First-principles data

Pb2Cu2Br7 (C2/m) was studied in r²SCAN+rVV10, where its CBM effective mass equals 7.30 m_e.
Within r²SCAN+rVV10, tetragonal Rb$_{2}$SnTe$_{4}$Zn (I$\bar{4}$2m, No. 121) is found to have a CBM effective mass of 0.36 m_e.
orthorhombic CoCs$_{2}$O$_{3}$ (Cmce, No. 64) was studied in r²SCAN+U, where its CBM effective mass equals 14.00 m_e.
monoclinic I$_{6}$InTiV (C2, No. 5) was studied in r²SCAN+U+rVV10, where its CBM effective mass equals 5.00 m_e.
Within r2SCAN, LiSi2BO6 (P21) is found to have a CBM effective mass of 0.56 m_e.
Within r2SCAN, Cs3Pb2F7 (I4/mmm) is found to have a CBM effective mass of 0.60 m_e.
Within r2SCAN, Si (Cm) is found to have a CBM effective mass of 0.55 m_e. Measurements on Si (Fd-3m) find an electron mass of 0.26 mₑ (a conductivity mass).
Within r2SCAN, trigonal KMo$_{2}$O$_{8}$Rb$_{3}$ (P$\bar{3}$m1, No. 164) is found to have a CBM effective mass of 4.50 m_e.